ordered Mg0.5Zn0.5O (Pmc21, orthorhombic), +1.6% uniaxial strain along [100], other dimensions held / r²SCAN / computed direct band gap: 2.620 eV [expt.: Mg0.5Zn0.5O (alloy, P63mc): band gap 4.5 eV (film)]